formula & space group & case & functional & remark & result & lab value \\
\hline
FeNi & P4mm & - & GGA-PBEsol & - & DOS within ~0.2 eV of E$_F$ 0.766 states/eV per atom; spin polarisation near the Fermi level -43.27 %; largest on-site spin moment 2.620 Bohr magnetons & FeNi (alloy, Fm-3m): ordered moment 2.6 μB (for Fe, neutron diffuse scattering) \\
LiTaO$_3$ (lithium metatantalate) & P2$_1$/c & - & GGA-PBEsol & - & mean bond length between the Ta site and its 6 nearest neighbours 1.998 Å & - \\
Fe$_2$SiSn & P$\bar{6}$m2 & P = 3 GPa & r²SCAN & - & net magnetic moment μ 0.93 μ_B/atom & - \\
Al$_2$CdHfO$_6$ & P$\bar{3}$m1 & ε$_{biax}$ = +3% in the (0001) plane & LDA & - & volume per atom 11.2 Å³/atom & - \\
LaO$_8$ScTa$_2$ & Cm & - & GGA-PBEsol & - & E$_{form}$ -3.23 eV/atom & - \\
NaBiCl$_4$ (sodium tetrachlorobismuthate) & - & free-standing 2D crystal, +2% in-plane biaxial strain & LDA & - & E$_{vac}$ − E$_{CBM}$ 5.08 eV & - \\
alpha-titanium & P6$_3$/mmc & ε$_{biax}$ = +1% in the (0001) plane & r²SCAN & without LO-TO splitting & highest phonon wavenumber at q = 0 (without LO–TO splitting) 177 cm⁻¹ & - \\
BGaP$_2$ & P$\bar{4}$m2 & - & PBE+D3(BJ) & - & volume per atom 15.4 Å³/atom & - \\
BiNa$_6$Sb & P$\bar{6}$m2 & +2% [0001] uniaxial strain & WC & - & computed bandgap 0.00 eV & - \\
Se$_4$Te$_2$Zr$_3$ & P$\bar{3}$m1 & - & PBE+D3(BJ) & doubtful & volume per atom 25.4 Å³/atom & - \\
Bi$_2$MgNi$_2$Ti & R3m & ε$_{biax}$ = +2% in the (0001) plane & GGA-PBE & doubtful: the gap is so narrow that the bands may be crossed or inverted & computed min. direct gap 0.458 eV & - \\
K$_5$NaSe$_3$ & P$\bar{6}$2m & P = 3 GPa & WC & - & volume per atom 29.8 Å³/atom & - \\